Calculated properties

Within r2SCAN+rVV10, CuAlP2S6 (R3) is found to have a net magnetic moment of 0.00 μB per atom.

Within r2SCAN+rVV10, S6Y5 (#12) is found to have a net magnetic moment of 0.00 μB per atom.

Within DFT (r2SCAN), Sr3Zn4 (Immm) is found to have a net magnetic moment of 0.00 μB per atom.

Within hybrid DFT (HSE06), Be4SeTe3 (#115) is found to have a net magnetic moment of 0.00 μB per atom.

LaZrSbO6 (P312) was studied in r2SCANh, where its net magnetic moment equals 0.00 μB per atom.

Within hybrid DFT (HSE06), Ga2GeN4Zn (#121) is found to have a net magnetic moment of 0.00 μB per atom.

LiPd (#187) was studied in DFT (r2SCAN), where its net magnetic moment equals 0.00 μB per atom.

Within DFT (r2SCAN), As2Pb3 (#166) is found to have a net magnetic moment of 0.00 μB per atom.

Bi8Cu3La4 (#111) was studied in DFT (r2SCAN), where its net magnetic moment equals 0.00 μB per atom.

Within HSE06+D3, WNCl3 (P-1) is found to have a net magnetic moment of 0.00 μB per atom.

HfMgSc2 (#123) was studied in DFT (r2SCAN), where its net magnetic moment equals 0.00 μB per atom.

Within DFT (r2SCAN), Heusler Co2FeGe (Fm-3m) is found to have a net magnetic moment of 1.50 μB per atom. Experimentally, it has a saturation moment per atom of 1.525 μB (polycrystal, magnetometry).

Ga2Te5 (I4/m) was studied in HSEsol, where its net magnetic moment equals 0.00 μB per atom.

Within DFT (r2SCAN), CdMgSSe (#29) is found to have a net magnetic moment of 0.00 μB per atom.

ScPdGe (P-62m) was studied in DFT (r2SCAN), where its net magnetic moment equals 0.00 μB per atom.

Within r2SCANh, GaO4Sb (#65) is found to have a net magnetic moment of 0.00 μB per atom.

Within DFT (r2SCAN), NiAs-type PV (#194) is found to have a net magnetic moment of 0.00 μB per atom.

Fe4O12P3 (#9) was studied in r2SCAN+U, where its net magnetic moment equals 0.00 μB per atom.

K3NdO8P2 (#11) was studied in r2SCAN+rVV10 (remark: 4f moments left out), where its net magnetic moment equals 0.00 μB per atom.

Within hybrid DFT (HSE06), Cu2Ga2S3Te (#5) is found to have a net magnetic moment of 0.00 μB per atom.

Bi3In4Pb (#140) was studied in DFT (r2SCAN), where its net magnetic moment equals 0.00 μB per atom.

Within r2SCAN+rVV10, Ag2AsSe3 (#14) is found to have a net magnetic moment of 0.00 μB per atom.

IrLa5Se4 (#139) was studied in optB86b-vdW, where its net magnetic moment equals 0.00 μB per atom.

In2P2Ra (#194) was studied in r2SCAN+rVV10, where its net magnetic moment equals 0.00 μB per atom.